First-principles data

| compound | symmetry | case | experiment | theory | remark | atomic volume [A^3/atom] |
|---|---|---|---|---|---|---|
| Li$_8$Ag | I4/mmm | - | - | r2SCAN-L | - | 17.8 |
| PbHg4S3Se2 | I4mm | - | - | PBEsol | - | 22.6 |
| Zn$_3$SeTe$_2$ | C222 | biaxially strained by -1.5% in the (001) plane | - | MACE-MPA-0 (machine-learned potential) | - | 24.5 |
| ThCuPO | P4/nmm | biaxially strained by -2% in the (110) plane | - | GAM | - | 15.2 |
| KAgMnCl$_6$ | P312 | - | - | HISS | - | 28.8 |
| Sc$_2$Bi$_2$Sb$_2$Te$_9$ | Cm | - | - | rev-vdW-DF2 | - | 32.8 |
| FeNi$_5$ | Cmmm | - | - | PET-OMat-S (machine-learned potential) | - | 10.9 |
| HfZr$_2$Pt$_4$Bi$_4$ | I$\bar{4}$2m | - | - | r2SCAN | - | 24.6 |
| MgSc$_2$S$_4$ | R$\bar{3}$m | - | MgSc2S4 (Fd-3m): volume = 21.43 Å³/atom (diffraction) | r2SCAN+D3(BJ) | - | 23.5 |
| In4Al3As4Sb3 | R3m | - | - | PBEsol | - | 28.6 |
| Sc$_2$PdGa$_2$ | Amm2 | - | - | PBEsol | - | 17.6 |
| Ru2Ge | P63/mmc | - | - | r2SCAN | doubtful | 14.0 |
| ZrTe$_5$ | Cmcm | - | - | MACE-MPA-0+D3(BJ) (machine-learned potential) | - | 32.8 |
| Ag$_2$Cu$_7$ | Immm | - | - | EAM (force field) | - | 13.4 |
| Zr2PdSi2 | P4/mbm | - | - | PBEsol | - | 16.6 |
| Hg$_2$GeSiAs$_4$ | Fmm2 | - | - | PBEsol | - | 24.9 |
| Mg4Sn3S7 | Imm2 | at 1 GPa | - | HSE06 | - | 20.6 |
| TaNb$_2$Si$_2$ | P4/mbm | biaxially strained by +0.8% in the (110) plane | - | MACE-MPA-0 (machine-learned potential) | - | 15.8 |
| Pd3Zn8 | C2/m | - | - | PBEsol | - | 13.7 |
| GaBiS$_2$ | R$\bar{3}$m | - | - | MACE-MPA-0 (machine-learned potential) | - | 25.0 |
| Cu$_5$InF$_8$ | C2/m | - | - | HSE06 | - | 15.2 |
| CoRu$_2$Pd$_3$ | R32 | - | - | SevenNet-0 (machine-learned potential) | - | 14.2 |
| YPd$_4$Cu$_2$Si | R$\bar{3}$m | biaxially strained by +1.5% in the (0001) plane | - | PET-OMat-S (machine-learned potential) | - | 15.7 |
| GaAlBAs$_2$P | P1 | P1 configuration, 50% heteroatomic pairs | - | r2SCAN | - | 18.8 |